First-principles data

1. KAg3ZrSe2S2 in Cmm2, (001) in-plane biaxial strain of +1%: HSE06 hybrid DFT lattice constant a 8.777 Å, lattice constant b 9.488 Å, lattice constant c 6.326 Å, density 4.261 g/cm³, mean distance to the nearest neighbour 2.583 Å, shortest distance from Se to its first shell of neighbours 2.540 Å
2. Ag2Sn2SiGeSe8 in C2, (010) in-plane biaxial strain of -2%: r2SCAN meta-GGA lattice constant a 8.702 Å, lattice constant b 10.84 Å, lattice constant c 8.654 Å, density 4.824 g/cm³, mean distance to the nearest neighbour 2.426 Å, shortest distance from Ge to its first shell of neighbours 2.370 Å
3. ruthenium cobalt silicide (RuCoSi) in P4/nmm, (001) in-plane biaxial strain of +1.5%: DFT (PBEsol) lattice constant a 3.561 Å, lattice constant c 5.741 Å, density 8.579 g/cm³, mean distance to the nearest neighbour 2.311 Å, shortest distance from Co to its first shell of neighbours 2.303 Å, longest distance from Co to its first shell of neighbours 2.643 Å
4. potassium sodium plutonium chloride (KNaPuCl6) in Cm, (001) in-plane biaxial strain of +3%: DFT (PBEsol) lattice constant a 12.63 Å, lattice constant b 7.438 Å, lattice constant c 6.942 Å, density 3.206 g/cm³, mean distance to the nearest neighbour 2.648 Å, shortest distance from K to its first shell of neighbours 3.008 Å
5. BaSrNi2Zn2Ge4 in C222, at 8 GPa: r2SCAN meta-GGA lattice constant a 5.883 Å, lattice constant b 10.25 Å, lattice constant c 5.893 Å, density 7.136 g/cm³, mean distance to the nearest neighbour 2.585 Å, shortest distance from Sr to its first shell of neighbours 3.209 Å
6. Sr3GeO in Pnma, at a pressure of 2 GPa: r2SCAN meta-GGA lattice constant a 7.064 Å, lattice constant b 10.00 Å, lattice constant c 7.064 Å, density 4.678 g/cm³, mean distance to the nearest neighbour 2.656 Å, shortest distance from Ge to its first shell of neighbours 3.153 Å; vs experiment: Sr3GeO (Pnma): a = 7.133, b = 10.097, c = 7.145 Å (diffraction, on the paper's own axes)
7. cesium rubidium cobalt arsenide (CsRbCoAs2) in Cmcm: DFT (PBE) lattice constant a 6.985 Å, lattice constant b 16.22 Å, lattice constant c 5.714 Å
8. TaNbW4 in C2/m: r2SCAN meta-GGA lattice constant a 10.19 Å, lattice constant b 3.203 Å, lattice constant c 6.408 Å, density 16.89 g/cm³, mean distance to the nearest neighbour 2.758 Å, β of the conventional cell 108.3 °
9. lead tin sulfide (Pb4SnS5) in R-3m: r2SCAN meta-GGA lattice constant a 4.202 Å, lattice constant c 51.48 Å, density 7.009 g/cm³, mean distance to the nearest neighbour 2.965 Å
10. intermetallic ZrAu2Al in P6_3/mmc, (0001) in-plane biaxial strain of -2.4%: r2SCAN meta-GGA lattice constant a 4.315 Å, lattice constant c 8.985 Å, density 11.74 g/cm³, mean distance to the nearest neighbour 2.685 Å, shortest distance from Zr to its first shell of neighbours 2.871 Å, longest distance from Zr to its first shell of neighbours 3.065 Å
11. Sr2CuPd3P4 in P-4m2: r2SCAN meta-GGA lattice constant a 4.282 Å, lattice constant c 9.776 Å, density 6.316 g/cm³, mean distance to the nearest neighbour 2.612 Å, shortest distance from P to its first shell of neighbours 2.424 Å, longest distance from P to its first shell of neighbours 2.493 Å
12. Li4CrFe3O8 in P2/m, -1.6% biaxial strain in the (001) plane: r2SCAN meta-GGA lattice constant a 5.004 Å, lattice constant b 5.777 Å, lattice constant c 5.128 Å, density 4.446 g/cm³, mean distance to the nearest neighbour 2.029 Å, shortest distance from Li to its first shell of neighbours 2.099 Å
13. Ga3BNAs3 in Cm: r2SCAN meta-GGA lattice constant a 12.05 Å, lattice constant b 3.688 Å, lattice constant c 6.430 Å, density 5.402 g/cm³, mean distance to the nearest neighbour 2.043 Å, β of the conventional cell 99.32 °
14. Y4PSe2S in P2/m: r2SCAN meta-GGA lattice constant a 6.912 Å, lattice constant b 3.999 Å, lattice constant c 7.044 Å, density 5.204 g/cm³, mean distance to the nearest neighbour 2.790 Å, β of the conventional cell 109.1 °
15. cobalt palladium platinum telluride (CoPd2PtTe6) in R-3, at a pressure of 2 GPa: r2SCAN meta-GGA lattice constant a 6.906 Å, lattice constant c 16.45 Å, density 9.034 g/cm³, mean distance to the nearest neighbour 2.601 Å, shortest distance from Co to its first shell of neighbours 2.555 Å, longest distance from Co to its first shell of neighbours 2.555 Å
16. barium yttrium oxide (Ba2Y2O5) in P4/mmm: HSE06 hybrid DFT lattice constant a 4.371 Å, lattice constant c 8.423 Å, density 5.494 g/cm³, mean distance to the nearest neighbour 2.340 Å
17. Y6C2N in C2/m, (010) in-plane biaxial strain of +1.5%: r2SCAN meta-GGA lattice constant a 16.11 Å, lattice constant b 3.565 Å, lattice constant c 7.419 Å, density 4.612 g/cm³, mean distance to the nearest neighbour 2.465 Å, shortest distance from Y to its first shell of neighbours 2.453 Å
18. yttrium silver selenide (YAgSe2) in C2/m, (100) in-plane biaxial strain of -1.5%: r2SCAN meta-GGA lattice constant a 15.62 Å, lattice constant b 4.127 Å, lattice constant c 7.108 Å, density 5.722 g/cm³, mean distance to the nearest neighbour 2.693 Å, shortest distance from Ag to its first shell of neighbours 2.619 Å; vs experiment: unstrained YAgSe2 (orthorhombic, AgErSe2 type, P212121): density 5.79 g/cm³ (X-ray density)
19. CH5NS2 in Pc, at a pressure of 4 GPa: HSE06+D3 lattice constant a 3.776 Å, lattice constant b 5.186 Å, lattice constant c 9.967 Å, density 1.620 g/cm³, mean distance to the nearest neighbour 1.184 Å
20. BaNiF6 in R-3m: r2SCAN meta-GGA lattice constant a 7.308 Å, lattice constant c 6.960 Å, density 4.798 g/cm³, mean distance to the nearest neighbour 1.909 Å
21. intermetallic Sc3CoPt2 in P4/mmm, (001) in-plane biaxial strain of +0.75%: DFT (PBEsol) lattice constant a 3.247 Å, lattice constant c 9.435 Å, density 9.748 g/cm³, mean distance to the nearest neighbour 2.769 Å, shortest distance from Sc to its first shell of neighbours 2.735 Å, longest distance from Sc to its first shell of neighbours 3.247 Å
22. Ga5Al2P4Sb3 in R3m, (10-10) in-plane biaxial strain of +2.4%: r2SCAN meta-GGA lattice constant a 4.054 Å, lattice constant c 71.83 Å, density 4.268 g/cm³, mean distance to the nearest neighbour 2.461 Å, shortest distance from Sb to its first shell of neighbours 2.589 Å, longest distance from Sb to its first shell of neighbours 2.712 Å
23. magnesium titanium carbide (MgTi2C) in R-3m: r2SCAN meta-GGA lattice constant a 3.090 Å, lattice constant c 22.28 Å, density 3.569 g/cm³, mean distance to the nearest neighbour 2.355 Å, shortest distance from Mg to its first shell of neighbours 3.090 Å, longest distance from Mg to its first shell of neighbours 3.142 Å
24. yttrium aluminum gallium oxide (Y4Al3GaO12) in P-1: r2SCAN meta-GGA lattice constant a 5.200 Å, lattice constant b 5.383 Å, lattice constant c 7.425 Å, density 5.579 g/cm³, mean distance to the nearest neighbour 1.974 Å